[PBEsol] Rb4SSe (P4/mmm): elastic constant C33 = 29.38 GPa, elastic constant C44 = 6.47 GPa, Poisson's ratio (Hill) = 0.303, polycrystalline longitudinal sound velocity = 2.906 km/s, polycrystalline shear wave velocity = 1.546 km/s, ΘD (elastic) = 150.7 K
[r²SCANh] aluminum monotelluride (R3m), under an applied pressure of 4 GPa: calculated minimum direct band gap = 2.901 eV
[PBEsol] La₂NiZn (Amm2), -1.5% (001) biaxial strain (remark: without LO-TO splitting): highest phonon wavenumber at q = 0 (without LO–TO splitting) = 188 cm^-1
[PBEsol] Ag₃BiTe₄ (I4/mmm), same cell size and shape as In₃BiTe₄ (remark: doubtful): average DOS within approximately ±0.2 eV of the Fermi level = 0.678 states/eV per atom
[LDA] ordered PbSnSe₁.₅Te₀.₅ (Pmmm): ΔHf = -0.40 eV/atom
[HSE06] PtCu₃ (Pm-3m): average DOS within approximately ±0.2 eV of the Fermi level = 0.287 states/eV per atom, avg. Fermi velocity vF = 8.272 10⁵ m/s
[r²SCAN] BaGaSb (P3m1): V/N = 32.4 Å³/atom
[PET-OMAD-S (machine-learned potential)] ordered ZnS₀.₂₅Se₀.₇₅ (P-4m2): elastic constant C44 = 40.77 GPa, Poisson's ratio (Hill) = 0.302, polycrystalline longitudinal sound velocity = 4.526 km/s, polycrystalline shear wave velocity = 2.409 km/s, ΘD (elastic) = 288.0 K
[HSE06] ordered In₀.₂₅Al₀.₇₅As₀.₂₅P₀.₂₅Sb₀.₅ (Cm): V/N = 26.5 Å³/atom
[MACE-MPA-0 (machine-learned potential)] Ag2AsS3 (Imm2): softest optical mode frequency at q = 0 (negative if unstable) = 39.78 cm^-1
[vdW-DF-cx] LaCuO₂ (C2/m): V/N = 18.1 Å³/atom [expt.: LaCuO2 (R-3m): volume = 18.10 Å³/atom (diffraction)]
[r²SCAN50] NaCaAs (F-43m): calculated minimum direct band gap = 4.434 eV
[MACE-MPA-0 (machine-learned potential)] AgIr₂Sn₂ (P-3m1): elastic constant C44 = 38.91 GPa, Poisson's ratio (Hill) = 0.374, polycrystalline longitudinal sound velocity = 3.679 km/s, polycrystalline shear wave velocity = 1.649 km/s, ΘD (elastic) = 206.0 K
[r²SCAN] ordered Mg₀.₈Cd₀.₂S (I-4m2) (remark: doubtful): harmonic average of the effective mass of holes over crystal directions = 0.855 m0
[AM05] ordered Ba₀.₅Sr₀.₅NbO₃ (Fm-3m), under an applied pressure of 10 GPa: V/N = 12.7 Å³/atom
[OFR2] ordered In₂Si₀.₅Ge₀.₅STe₂ (Amm2), under an applied pressure of 1 GPa: average DOS within approximately ±0.4 eV of the Fermi level = 0.388 states/eV per atom
[HSE06] Ti₃TaNb₂W₃Al₃ (Imm2): ΔHf = -0.24 eV/atom
[r²SCANh] ordered HgS₀.₆Te₀.₄ (I-4m2), same cell size and shape as Cd₅S₃Te₂: calculated E_gap = 0.00 eV
[optB86b-vdW] LaY₄Au (P4/mmm): average DOS within approximately ±0.2 eV of the Fermi level = 1.501 states/eV per atom
[r²SCAN-L] NbTaV (Imma): average DOS within approximately ±0.2 eV of the Fermi level = 1.358 states/eV per atom
[PET-OMAD-S (machine-learned potential)] HfCd (P4/nmm): V/N = 20.7 Å³/atom
[LDA] Mn₂FeGe (F-43m) (remark: doubtful): V/N = 10.9 Å³/atom
[r²SCAN] Ga₆AlAsSb₆ (Imm2), -0.5% strain applied along the [100] axis (remark: without LO-TO splitting): highest phonon wavenumber at q = 0 (without LO–TO splitting) = 327 cm^-1
[HSE06] TiV₅W₂ (I4/mmm): calculated E_gap = 0.00 eV
[LDA (VWN)] YPb2SbO6 (C2/m): calculated E_gap = 2.24 eV
[r²SCAN] BaIn₂O₂ (I4₁/amd), same cell size and shape as BaAu₂O₂: average DOS within approximately ±0.2 eV of the Fermi level = 0.592 states/eV per atom
[HISS] CuBi2VO6 (C2/m), on the lattice of CuBi2MnO6 (remark: doubtful: a control may not isolate what it is meant to, or may not be quite as described): calculated E_gap = 3.07 eV
[PBEsol] Ti₃Si₄C₇ (R3m), -1% (10-10) biaxial strain (remark: doubtful): static relative permittivity = 19.2
[PET-OMat-S (machine-learned potential)] Pt₂AgGa₂ (P-3m1): softest optical mode frequency at q = 0 (negative if unstable) = 67.43 cm^-1
[HSE06] Pt3Ru3GeSi2 (P-62m): ΔHf = -0.43 eV/atom
[r²SCAN] Ru₃ZnSi₂ (P4/mmm): ρ × λ parallel to the c axis = 14.61 10⁻¹⁶ Ω m²
[r²SCAN] Li₂MgPbSe₃S (P1): V/N = 25.5 Å³/atom